Calculated properties

A neutral O self-interstitial in α-gallium(III) oxide (40-atom cell) was studied in DFT (PBEsol), where its calculated widest band gap in the vicinity of the Fermi level equals 2.086 eV and its calculated occupied-unoccupied gap equals 2.086 eV. Experimentally, undoped Ga2O3 (α, corundum, R-3c) has a band gap of 5.1 eV.
2H-WTe2 [P63/mmc] was studied in rev-vdW-DF2, where its calculated widest band gap in the vicinity of the Fermi level equals 0.785 eV and its calculated occupied-unoccupied gap equals 0.785 eV. Experiment gives WTe2 (Pmn21) a band gap of 0.07 eV (nanostructure, 1 layer, micro-focus laser ARPES at 30-40 K).
SnSiO4 [P2] was studied in DFT (PBE), where its calculated widest band gap in the vicinity of the Fermi level equals 2.604 eV and its calculated occupied-unoccupied gap equals 2.604 eV.
willemite-II silicon nitride was studied in HSE06@PBE, where its calculated widest band gap in the vicinity of the Fermi level equals 5.569 eV and its calculated occupied-unoccupied gap equals 5.569 eV. In the lab, Si3N4 (amorphous) shows a band gap of 5.0 eV (298 K).
Within HSE06 hybrid DFT, a neutral Al-on-Si antisite in Al2SiO5 [Cmcm] (48-atom cell) is found to have a calculated widest band gap in the vicinity of the Fermi level of 6.666 eV, a calculated occupied-unoccupied gap of 0.716 eV, a net μ_spin per cell of 0.992 Bohr magnetons and a maximum atom-resolved spin moment of 0.268 Bohr magnetons. Experimentally, undoped Al2SiO5 (Pnma) has a band gap of 9.1 eV (single crystal, XPS valence edge plus core-level electron energy loss onset).
Al substituting for Sn (site 2 of 2) in Sn2GeSiO8 [Pm, #6] (25% Al) was studied in SCAN, where its calculated widest band gap in the vicinity of the Fermi level equals 2.305 eV and its calculated occupied-unoccupied gap equals 0.000 eV.
Al3GaP4 [Cc, #9] was studied in DFT (PBEsol), where its calculated widest band gap in the vicinity of the Fermi level equals 1.457 eV and its calculated occupied-unoccupied gap equals 1.457 eV.
Within r2SCAN meta-GGA, P substituting for S in galena (PbS) [Fm-3m] (1 in 16) is found to have a calculated widest band gap in the vicinity of the Fermi level of 0.392 eV and a calculated occupied-unoccupied gap of 0.000 eV. Experiment gives undoped PbS (Fm-3m) a band gap of 0.4 eV (298 K).
Sb substituting for Mg in ZnMgO2 [P4/mmm, #123] (1 in 8) was studied in DFT-LDA, where its calculated widest band gap in the vicinity of the Fermi level equals 0.947 eV and its calculated occupied-unoccupied gap equals 0.000 eV. When Mg0.5Zn0.5O (alloy) is measured, the band gap is 4.5 eV (film, metastable solid solution).
WSSe [P-3m1] was studied in HSE06 hybrid DFT, where its calculated widest band gap in the vicinity of the Fermi level equals 1.291 eV and its calculated occupied-unoccupied gap equals 1.291 eV. Experimentally, WSSe (P3m1) has an optical gap of 1.84 eV (film, 1 layer, photoluminescence band centre).
Mo2GaLiO8 [P-1, #2] was studied in HSE06@PBE, where its calculated widest band gap in the vicinity of the Fermi level equals 5.175 eV and its calculated occupied-unoccupied gap equals 5.175 eV.
Within DFT (PBE), a neutral Na antisite on the In site in InNaSe2 [R-3m, #166] (28-atom cell) is found to have a calculated widest band gap in the vicinity of the Fermi level of 1.308 eV and a calculated occupied-unoccupied gap of 0.000 eV.
Within DFT (PBE), a neutral I monovacancy in thallium(I) iodide [I4/mmm, #139] (under +1% of biaxial strain in the (001) plane, 32-atom cell) (remark: doubtful) is found to have a calculated widest band gap in the vicinity of the Fermi level of 1.800 eV. In the lab, undoped TlI (Cmcm) shows a band gap of 2.8 eV.
Within DFT (PBE), Sn substituting for In (site 2 of 2) in bixbyite In2O3 [Ia-3] (1 in 16) is found to have a calculated widest band gap in the vicinity of the Fermi level of 0.785 eV and a calculated occupied-unoccupied gap of 0.000 eV. When undoped In2O3 (Ia-3) is measured, the band gap is 2.7 eV (300 K, indirect).
Within PBE0, Ti substituting for Zr in SiZrO4 [I-4m2, #119] (under -3.6% of biaxial strain in the (001) plane (on the ordered crystal's own axes), 1 in 5) is found to have a calculated widest band gap in the vicinity of the Fermi level of 4.828 eV and a calculated occupied-unoccupied gap of 4.828 eV. Measurements on undoped SiZrO4 (I41/amd) find a band gap of 7.1 eV (estimate from synchrotron-excited luminescence spectra).
Si substituting for P (site 1 of 2) in tin(II) metaphosphate [R3, #146] (12.5% Si) was studied in vdW-DF-C09, where its calculated widest band gap in the vicinity of the Fermi level equals 0.599 eV and its calculated occupied-unoccupied gap equals 0.599 eV.
Within PBEsol+D3(BJ), Al5GaIn2N8 [P3m1, #156] is found to have a calculated widest band gap in the vicinity of the Fermi level of 0.853 eV and a calculated occupied-unoccupied gap of 0.853 eV.
Ge7Si5 [Cm, #8] was studied in PBE0, where its calculated widest band gap in the vicinity of the Fermi level equals 1.632 eV and its calculated occupied-unoccupied gap equals 1.632 eV.
A neutral O monovacancy (site 4 of 5) in Zn3Mg2O5 [R3m, #160] (30-atom cell) was studied in HSE06 hybrid DFT, where its calculated widest band gap in the vicinity of the Fermi level equals 2.035 eV and its calculated occupied-unoccupied gap equals 2.035 eV. Experiment gives Zn0.6Mg0.4O (alloy, wurtzite, P63mc) an optical gap of 4.35 eV (film, 298 K, direct-gap plot, excitonic edge, barrier layer, optical transmittance).
Within r2SCAN meta-GGA, a neutral N monovacancy in calcite-type sodium nitrate (30-atom cell) is found to have a calculated widest band gap in the vicinity of the Fermi level of 1.793 eV and a calculated occupied-unoccupied gap of 1.793 eV.
Sb substituting for Ti (site 3 of 3) in Ti3HfO8 [Cm, #8] (16.7% Sb) was studied in WC (remark: doubtful: the moment doesn't fit the electron count, so bands are partly filled on this k-mesh), where its calculated widest band gap in the vicinity of the Fermi level equals 2.803 eV and its calculated occupied-unoccupied gap equals 0.000 eV.
Within DFT-LDA, TaNbO5 [Pm] is found to have a calculated widest band gap in the vicinity of the Fermi level of 1.731 eV and a calculated occupied-unoccupied gap of 1.731 eV.
A 2D sheet of BiSbTe3 was studied in HSE06 hybrid DFT, where its calculated widest band gap in the vicinity of the Fermi level equals 1.211 eV and its calculated occupied-unoccupied gap equals 1.211 eV.
Within r2SCAN meta-GGA, B substituting for Si in β-silicon carbide (1 in 16) is found to have a calculated widest band gap in the vicinity of the Fermi level of 1.707 eV and a calculated occupied-unoccupied gap of 0.000 eV. In experiments on undoped SiC (3C, F-43m), the band gap is 2.2 eV (298 K).